First-principles data

formula, symmetry, system, theory, remark, result, measured
ordered InP0.25Sb0.75, P3m1, -, DFT (PBEsol), -, lattice parameter a 4.487 Å; lattice parameter c 14.78 Å; density 5.511 g/cc; avg. NN distance rNN 2.716 Å; minimum first-shell distance around P 2.562 Å; distance from P to its farthest first-shell neighbor 2.680 Å, -
Li2BiNbO6, Fm-3m, -, PET-OMat-S (machine-learned potential), -, frequency of the lowest Γ-point optical mode (negative values denote imaginary frequencies) -227.7 cm-1, -
MgSnO2, P4mm, at 2 GPa, MACE-MPA-0+D3(BJ) (machine-learned potential), -, volume per atom 16.3 Å3/atom, -
hafnium nitride, P63/mmc, ε_biax = +0.5% in the (0001) plane, PW91, doubtful: it includes the strain energy of another functional's geometry, strain energy -3.115 meV atom⁻¹, -
W6Cr7, R-3m, ε_biax = -0.75% in the (0001) plane, DFT (PBE), -, out-of-plane strain normal to (0001) 0.631 %, -
ordered Si0.5Ge0.5, P21/m, ε_biax = -1.2% in the (001) plane, CHGNet 0.3.0 (machine-learned potential), -, strain energy 1.378 meV atom⁻¹; average in-plane stress (σxx + σyy)/2 (tensile > 0) -0.880 GPa, -
Sb4S3Se3, -, "sheet, -1% biaxial strain in its plane", DFT (PBE), doubtful, ionisation energy 5.49 eV, -
Pt3NiGeSi3, Pm, -, PET-OMat-S (machine-learned potential), -, volume per atom 14.9 Å3/atom, -
aluminum nitride, -, -, DFT-LDA, -, frequency of the lowest Γ-point optical mode (negative values denote imaginary frequencies) 239.0 cm-1, -
HfZrTiN3, P3m1, -1% uniaxial strain along [0001], DFT (PBE), -, density of states within about 0.2 eV of the Fermi energy 0.350 states/eV per atom; strain energy 1.067 meV atom⁻¹; axial stress under uniaxial loading (tensile positive) -3.228 GPa, -
MoSSe, P-6m2, -, PET-OMAD-S+D3(BJ) (machine-learned potential), -, volume per atom 17.4 Å3/atom, -
defect chalcopyrite cadmium gallium selenide, I-4, -, r2SCAN meta-GGA, -, lattice parameter a 5.814 Å; lattice parameter c 10.81 Å; density 5.158 g/cc; avg. NN distance rNN 2.455 Å; minimum first-shell distance around Ga 2.421 Å; distance from Ga to its farthest first-shell neighbor 2.423 Å, "a = 5.743, c = 10.756 Å (structure refinement), density 5.32 g/cm³ (defect chalcopyrite)"
Al5Co2MnPtAu, Pm, -, DFT-LDA, -, density of states within about 0.2 eV of the Fermi energy 0.473 states/eV per atom; spin polarization near EF -22.25 %; largest local spin magnetic moment μ_spin 1.511 Bohr magnetons, -
L10 TiGa, -, -, r2SCAN meta-GGA, -, volume per atom 15.4 Å3/atom, -
cesium silver bismuth chloride double perovskite, Fm-3m, ε_biax = -2.4% in the (111) plane, CHGNet 0.3.0 (machine-learned potential), -, strain energy 2.055 meV atom⁻¹; average in-plane stress (σxx + σyy)/2 (tensile > 0) -0.443 GPa, -
lithium niobite, P-6m2, -, DFT (PBEsol), doubtful: it includes the strain energy of another functional's geometry, formation enthalpy -1.92 eV atom⁻¹, -